{"formula": "MgCdHgZnTe4", "sg": "Pm, no. 6", "xc": "HSE06", "volume [Å³ per atom]": 33}
{"formula": "YCuOTe", "sg": "P4/nmm, no. 129", "xc": "r²SCAN", "volume [Å³ per atom]": 19}
{"formula": "SrCuSn", "sg": "P6_3/mmc, no. 194", "xc": "GGA-PBEsol", "volume [Å³ per atom]": 26}
{"formula": "In4GaP4Sb", "sg": "Imm2", "xc": "GGA-PBEsol", "volume [Å³ per atom]": 26}
{"formula": "LiScRhAs", "sg": "F-43m, no. 216", "xc": "r²SCAN50", "volume [Å³ per atom]": 14}
{"formula": "NiCo2Pt", "sg": "P4/mmm, no. 123", "xc": "r²SCAN+rVV10", "volume [Å³ per atom]": 12}
{"formula": "Mg3RuNi2In3", "sg": "P-62m, no. 189", "xc": "GGA-PBEsol", "volume [Å³ per atom]": 17}
{"formula": "Al2Ga3BP6", "sg": "Pmm2, no. 25", "xc": "r²SCAN", "volume [Å³ per atom]": 19}
{"formula": "Ca5Ag", "sg": "P4/mmm, no. 123", "xc": "r²SCAN", "volume [Å³ per atom]": 37}
{"formula": "TiAs2O6Br2", "sg": "P-3, no. 147", "xc": "SCAN+rVV10", "volume [Å³ per atom]": 17}
{"formula": "ScBiAl2O6", "sg": "R3, no. 146", "xc": "r²SCAN", "volume [Å³ per atom]": 10}
{"formula": "MgZnSSe", "sg": "R3m, no. 160", "xc": "LDA", "volume [Å³ per atom]": 22}
{"formula": "Mg6Rh2Pd", "sg": "P-3m1, no. 164", "xc": "GGA-PBEsol", "volume [Å³ per atom]": 17}
{"formula": "Zn2ScPd2", "sg": "C2/m, no. 12", "xc": "HSE06", "volume [Å³ per atom]": 16}
{"formula": "Nb4CN3", "sg": "Cmm2, no. 35", "xc": "PET-OMat-S (machine-learned potential)", "volume [Å³ per atom]": 11}
{"formula": "CrTiTaC3", "sg": "Imm2, no. 44", "xc": "PET-OMat-S (machine-learned potential)", "volume [Å³ per atom]": 10}
{"formula": "BaPtSn2", "sg": "R-3m, no. 166", "xc": "r²SCAN", "volume [Å³ per atom]": 28}
{"formula": "Ru4CoAl5", "sg": "P4/mmm, no. 123", "xc": "GGA-PBEsol", "volume [Å³ per atom]": 13}
{"formula": "MgCd4S2Se3", "sg": "R3m, no. 160", "xc": "HSE06", "volume [Å³ per atom]": 27}
{"formula": "NaIrF6", "sg": "R-3m", "xc": "GGA-PBEsol", "volume [Å³ per atom]": 14}
{"formula": "Pb4MgS5", "sg": "R-3m, no. 166", "case": "at 2 gigapascals", "xc": "r²SCAN", "volume [Å³ per atom]": 24}
{"formula": "Cs3KH4O4", "sg": "P1, no. 1", "xc": "SevenNet-l3i5 (machine-learned potential)", "volume [Å³ per atom]": 19}
{"formula": "Ca2Si3", "sg": "Immm, no. 71", "xc": "SOGGA", "volume [Å³ per atom]": 20}
{"formula": "1T-PdSe2", "case": "at 10 gigapascals", "xc": "LDA", "volume [Å³ per atom]": 17, "measured": "PdSe2 (Pbca) at ambient pressure: volume = 21.20 Å³/atom (diffraction)"}
{"formula": "In4AlP4As", "sg": "Imm2", "case": "-1.5% biaxial strain in the (010) plane", "xc": "GGA-PBEsol", "volume [Å³ per atom]": 24}
{"formula": "NaCl", "case": "biaxially strained by +0.8% in the (110) plane", "xc": "r²SCAN", "volume [Å³ per atom]": 22, "measured": "unstrained NaCl (Fm-3m): volume = 22.42 Å³/atom (295 K, diffraction)"}
{"formula": "ZnAlBO4", "sg": "I-4, no. 82", "case": "biaxially strained by +0.8% in the (001) plane", "xc": "GGA-PBEsol", "volume [Å³ per atom]": 10}
{"formula": "RbI", "sg": "P6_3/mmc, no. 194", "xc": "PET-OMAD-S (machine-learned potential)", "volume [Å³ per atom]": 48, "measured": "RbI (Fm-3m): volume = 49.21 Å³/atom (diffraction)"}
{"formula": "AuAlSiSe4", "sg": "I-4", "xc": "HSE06", "volume [Å³ per atom]": 24}
{"formula": "SnSi2Ge2", "sg": "Cm", "case": "at 1 GPa", "xc": "HSE06", "volume [Å³ per atom]": 23}
{"formula": "eta-AuSn4", "sg": "Ccce, no. 68", "xc": "r²SCAN", "volume [Å³ per atom]": 26, "measured": "AuSn4 (Aea2): volume = 24.84 Å³/atom (diffraction)"}
{"formula": "W2InGaO8", "sg": "Imm2", "xc": "GGA-PBEsol", "volume [Å³ per atom]": 11}